Computed values

PET-OMat-S (machine-learned potential) run on IrCo3La4Ge4 (I-42m) finished: Hill-averaged shear modulus GH = 24.58 GPa, VRH-averaged elastic modulus E = 62.97 GPa, highest zone-center phonon frequency of the computed cell = 235.2 cm⁻¹, enthalpy of mixing ΔH_mix from the P4/nmm end members LaCoGe and LaIrGe = 7.785 meV/atom, ν_VRH = 0.281, polycrystalline longitudinal sound velocity = 3.201 km s⁻¹
DFT (PBEsol) run on Pt4VMnMo2 (Cmmm) finished: net magnetization = 0.3 μ_B/atom
r2SCAN+D3(BJ) run on Ca2Al2Se5 (P-3m1), +1.5% biaxial strain in the (0001) plane finished: lowest zone-centre optic mode frequency (negative when imaginary) = 39.83 cm⁻¹
r2SCAN-L run on half-Heusler CoZrAs, (001) in-plane biaxial strain of -1.2% finished: calculated E_gap = 1.3 eV
vdW-DF2 run on HgPbNaKCl6 (R3) finished: E_form = -1.5 eV atom⁻¹
DFT (LDA) run on AlB2-type Zn2Sc, (0001) in-plane biaxial strain of -2% (remark: without LO-TO splitting) finished: highest-frequency Γ mode without LO–TO splitting = 278 cm⁻¹
vdW-DF-cx run on Ga5FeHf (P4/mmm) finished: atomic volume = 16 Å3/atom
DFT (r2SCAN) run on InTlK2O4 (P2/m) finished: static dielectric constant κ = 11
AM05 run on Ir2PtNi (I-4m2), +1.5% biaxial strain in the (001) plane finished: atomic volume = 14 Å3/atom
hybrid DFT (HSE06) run on ZnAl2Se4 (I-42m), -2% biaxial strain in the (110) plane (remark: without LO-TO splitting) finished: highest-frequency Γ mode without LO–TO splitting = 419 cm⁻¹
PET-MAD-S 1.6 (machine-learned potential) run on TaLiN2 (I-42d) finished: lowest zone-centre optic mode frequency (negative when imaginary) = 164.2 cm⁻¹
DFT (r2SCAN) run on HfGeO4 (I4_1/amd) finished: c44 = 98.78 GPa, highest zone-center phonon frequency of the computed cell = 923.7 cm⁻¹, ν_VRH = 0.310, polycrystalline longitudinal sound velocity = 6.870 km s⁻¹, speed of sound (shear waves, polycrystal) = 3.602 km s⁻¹, θD from elastic constants = 531.0 K
SevenNet-0 (machine-learned potential) run on BeRb2O2 (Ibam) (remark: without LO-TO splitting) finished: highest-frequency Γ mode without LO–TO splitting = 717 cm⁻¹
DFT (PBEsol) run on PtTe2 (P-3m1), (0001) in-plane biaxial strain of -2.4% (remark: doubtful: it relaxed to a cell whose proportions differ from the given one's by over 8%) finished: lowest zone-centre optic mode frequency (negative when imaginary) = 109.1 cm⁻¹
optB88-vdW run on RuSn2 (I4/mcm), -2% biaxial strain in the (110) plane finished: atomic volume = 20 Å3/atom [experimental value: unstrained RuSn2 (I4/mcm): volume = 19.37 Å³/atom (diffraction)]
DFT (r2SCAN) run on Bi2SO6 (Ccce) finished: highest zone-center phonon frequency of the computed cell = 1125 cm⁻¹
r2SCAN+rVV10 run on Pb2TeCl2 (R-3m) finished: electron band mass = 0.25 m₀
r2SCAN0 run on Mg2Ba2As2O (I4/mmm) finished: calculated lowest direct band-gap energy E_dir = 1.948 eV
HSE06+D3 run on TeAsBr (P3m1) (remark: without LO-TO splitting) finished: highest-frequency Γ mode without LO–TO splitting = 244 cm⁻¹
r2SCAN+rVV10 run on NiTa (Cmcm) finished: near-Fermi-level density of states (DOS, window half-width ≈ 0.2 eV) = 0.825 states/eV per atom, avg. Fermi velocity vF = 2.578 10⁵ m/s
GFN1-xTB (tight binding) run on w-BN, -1.2% [1-100] uniaxial strain finished: atomic volume = 6 Å3/atom [experimental value: unstrained BN (F-43m): volume = 5.91 Å³/atom (diffraction)]
DFT (PBEsol) run on Sn2Cu2Ca (C2/m) finished: θD from elastic constants = 263.1 K
AM05 run on BiMgRbBr6 (P312) (remark: doubtful: it relaxed to a cell whose proportions differ from the given one's by over 8%) finished: atomic volume = 36 Å3/atom
DFT (r2SCAN) run on Al4N3P (Cm) finished: E_form = -1.2 eV atom⁻¹
DFT (r2SCAN) run on ZnBeSe2 (P-4m2) finished: static dielectric constant κ = 9
hybrid DFT (HSE06) run on OsBa2H6 (Fm-3m) finished: lowest zone-centre optic mode frequency (negative when imaginary) = 100.3 cm⁻¹
RPA@r2SCAN run on YRh2PtB (P4/mmm) (remark: doubtful: it includes the strain energy of another functional's geometry) finished: E_form = -0.9 eV atom⁻¹
DFT (LDA) run on Bi3Zn4Cs (P4/mmm) finished: near-Fermi-level density of states (DOS, window half-width ≈ 0.2 eV) = 0.136 states/eV per atom
BLYP+D3(BJ)+SOC run on SbAsN6 (R3) finished: atomic volume = 12 Å3/atom
AM05 run on MgLa2 (Cmcm), -1% biaxial strain in the (001) plane finished: near-Fermi-level density of states (DOS, window half-width ≈ 0.2 eV) = 1.140 states/eV per atom
vdW-DF3-opt2 run on GeO2 (Pna2_1) finished: atomic volume = 15 Å3/atom [experimental value: GeO2 (P42/mnm): volume = 9.26 Å³/atom (diffraction)]
HISS+SOC run on AlGa3As3P (R3m) finished: calculated lowest direct band-gap energy E_dir = 1.925 eV